Simulation summary

1. Ca6In2O (#225), S atom occupying an O lattice site, 1 in 4: r²SCAN lattice constant a 10.08 Å, mean distance from the doped site to its 6 nearest neighbours 2.670 Å, change in volume per atom 3.679 %
2. Co2Pt2Ni3 (#160), Cu atom occupying a Ni lattice site (site 2 of 3), 8.33% Cu: PBEsol lattice constant a 2.602 Å, lattice constant c 43.31 Å, mean distance from the doped site to its 12 nearest neighbours 2.580 Å, change in volume per atom 0.233 %
3. α-triphosphorus pentanitride (#15): r²SCAN lattice constant a 8.132 Å, lattice constant b 5.863 Å, lattice constant c 9.183 Å
4. TiWN2 (P3m1), O substituting for N (next to 1 Ti and 3 W), 6.25% O: r²SCAN lattice constant a 3.070 Å, lattice constant c 11.72 Å, mean distance from the doped site to its 4 nearest neighbours 2.147 Å, change in volume per atom 0.116 %
5. SrCa4Au2 (#11): r²SCAN lattice constant a 8.183 Å, lattice constant b 6.773 Å, lattice constant c 8.954 Å, density 4.654 g/cm³, mean distance to the nearest neighbour 3.073 Å, β of the conventional cell 112.6 °
6. double perovskite strontium yttrium tantalate, vanadium atom occupying a Ta lattice site, 1 in 4: r²SCAN lattice constant a 5.785 Å, lattice constant b 5.845 Å, lattice constant c 10.02 Å, mean distance from the doped site to its 6 nearest neighbours 1.905 Å, change in volume per atom -1.555 %
7. Mg4La2IrRh (#38), Ca atom occupying a Mg lattice site (next to 2 Ir, 5 La, 4 Mg and 1 Rh), 1 in 12: r²SCAN lattice constant a 8.604 Å, lattice constant b 4.180 Å, lattice constant c 10.46 Å, mean distance from the doped site to its 12 nearest neighbours 3.303 Å, change in volume per atom 2.488 %
8. normal spinel magnesium aluminate, Er atom occupying a Mg lattice site, 1 in 8: PBEsol lattice constant a 8.163 Å, mean distance from the doped site to its 4 nearest neighbours 2.110 Å, change in volume per atom 2.116 %
9. ScCuS2 (#156): HSE06 lattice constant a 3.741 Å, lattice constant c 6.074 Å, density 3.893 g/cm³, mean distance to the nearest neighbour 2.361 Å, mean distance from S to its 3 nearest neighbours 2.402 Å [experimental value: a = 3.729, c = 6.099 Å (trigonal)]
10. RbSn2Br5 (#69), Na atom occupying a Rb lattice site, 1 in 4: r²SCAN lattice constant a 11.89 Å, lattice constant b 11.92 Å, lattice constant c 14.88 Å, mean distance from the doped site to its 10 nearest neighbours 3.530 Å, change in volume per atom -2.224 %
11. Al6PAsSb4 (P1): r²SCAN lattice constant a 4.223 Å, lattice constant b 8.463 Å, lattice constant c 9.421 Å
12. WC-type ruthenium monoboride, Zn atom occupying a Ru lattice site, 25% Zn: r²SCAN lattice constant a 2.909 Å, lattice constant c 2.805 Å, mean distance from the doped site to its 6 nearest neighbours 2.251 Å, change in volume per atom 2.348 %
13. ordered Mg0.5Zn1.5Ga (#71), Ca atom occupying a Mg lattice site, 1 in 6: r²SCAN lattice constant a 4.176 Å, lattice constant b 7.740 Å, lattice constant c 12.66 Å, mean distance from the doped site to its 15 nearest neighbours 3.082 Å, change in volume per atom 1.249 %
14. Li2CaBr4 (#12), Te atom occupying a Br lattice site (3-fold site), 1 in 20: HSE06 lattice constant a 14.07 Å, lattice constant b 4.336 Å, lattice constant c 7.135 Å, mean distance from the doped site to its nearest neighbour 2.695 Å, change in volume per atom 2.377 %
15. perovskite cesium cadmium fluoride: r²SCAN lattice constant a 4.487 Å [experimental value: a = 4.47 Å]
16. Ti3W4 (#166): r²SCAN lattice constant a 4.498 Å, lattice constant c 19.21 Å, density 13.01 g/cm³, mean distance to the nearest neighbour 2.718 Å, shortest distance between two atoms 2.682 Å
17. W2NCl8 (#2), Br atom occupying a Cl lattice site (site 4 of 4), 1 in 24: r2SCAN+rVV10 lattice constant a 6.273 Å, lattice constant b 6.306 Å, lattice constant c 6.943 Å, mean distance from the doped site to its nearest neighbour 2.427 Å, change in volume per atom 0.915 %
18. MgCdSe2 (P-4m2), S substituting for Se, 1 in 16: r²SCAN lattice constant a 4.267 Å, lattice constant c 5.994 Å, mean distance from the doped site to its 4 nearest neighbours 2.518 Å, change in volume per atom -0.851 %
19. Sc4AgZnGa2 (#166), Ti atom occupying a Sc lattice site (8-fold site), 1 in 16: r²SCAN lattice constant a 4.739 Å, lattice constant c 23.17 Å, mean distance from the doped site to its 8 nearest neighbours 2.898 Å, change in volume per atom -0.901 %
20. Pt5Pd7 (#8), Ni atom occupying a Pd lattice site (site 4 of 7), 1 in 21: r²SCAN lattice constant a 11.76 Å, lattice constant b 3.913 Å, lattice constant c 8.738 Å, mean distance from the doped site to its 12 nearest neighbours 2.731 Å, change in volume per atom -0.320 %
21. MgRh2In (#225): r²SCAN lattice constant a 6.297 Å, density 9.175 g/cm³, mean distance to the nearest neighbour 2.727 Å, shortest distance between two atoms 2.727 Å
22. CaWO4 (I41/amd), V substituting for W, 1 in 6: HSE06 lattice constant a 7.381 Å, lattice constant c 6.637 Å, mean distance from the doped site to its 4 nearest neighbours 1.697 Å, change in volume per atom -0.837 %
23. sillimanite (Al2SiO5), Cu atom occupying an Al lattice site (6-fold site), 1 in 8: HSE06 lattice constant a 7.691 Å, lattice constant b 5.796 Å, lattice constant c 7.511 Å, mean distance from the doped site to its 6 nearest neighbours 1.969 Å, change in volume per atom 0.743 %
24. Ga2SeTe2 (#9), As atom occupying a Se lattice site, 1 in 6: r²SCAN lattice constant a 12.44 Å, lattice constant b 7.115 Å, lattice constant c 7.947 Å, mean distance from the doped site to its 2 nearest neighbours 2.412 Å, change in volume per atom -0.143 %